compound & symmetry & system & functional & volume [Å³/atom] & experiment \\
\hline
rock-salt TiN & Fm-3m & - & RPBE & 10 & volume 9.51 Å³/atom (diffraction) \\
Pt2NiCuAl5 & P3m1 & -1.5% uniaxial strain along [0001] & PBEsol & 16 & - \\